Calculated properties

Task: estimate the PBE0@PBE result for octalithium plumbate (Li8PbO6) (R-3) (+1.6% uniaxial deformation along [0001]).
Answer: calculated smallest direct gap 4.834 eV

Task: estimate the AM05 result for Pb3ZrTi2O9 (P4/mmm).
Answer: calculated smallest direct gap 1.619 eV

Q: What does PBE+D3(BJ) give for ordered Cd0.2Zn0.8S (R3m) (+0.75% uniaxial deformation along [0001])?
A: The calculated smallest direct gap is 1.620 eV.
As measured, Cd0.2Zn0.8S (alloy, F-43m) has a band gap of 3.25 eV (film, 190 nm, optical absorption).

Task: estimate the r²SCAN result for Mg3Zn2O5 (R-3m) (-1% uniaxial strain along [1-100]).
Answer: calculated smallest direct gap 3.108 eV

Task: estimate the HSE03 result for ordered PbZr0.5Ti0.5O3 (Pmm2) ((001)-plane biaxial strain: -1%).
Answer: calculated smallest direct gap 3.385 eV

Q: What does PBEsol give for NaLiSnMoO6 (R3)?
A: The calculated smallest direct gap is 2.565 eV.

Q: What does HSEsol give for GaSb3As4 (R3m)?
A: The calculated smallest direct gap is 0.824 eV.

Q: What does HSE06@PBE give for Si2CO6 (C2) (at 2.5 GPa)?
A: The calculated smallest direct gap is 8.576 eV.

Q: What does HSE06 give for K3RbSeTe4 (Imm2)?
A: The calculated smallest direct gap is 1.190 eV.

Task: estimate the HSE06@PBE result for ordered Ge0.25Si0.75O2 (Cmmm) ((001)-plane biaxial strain: -0.5%).
Answer: calculated smallest direct gap 5.998 eV

Task: estimate the HSE06@PBE result for Mg3B2Se6 (Pnnm).
Answer: calculated smallest direct gap 2.369 eV

Q: What does HSE06@PBE give for ordered Mg0.5Hg0.5Se (R3m) ((0001)-plane biaxial strain: +0.8%)?
A: The calculated smallest direct gap is 0.929 eV.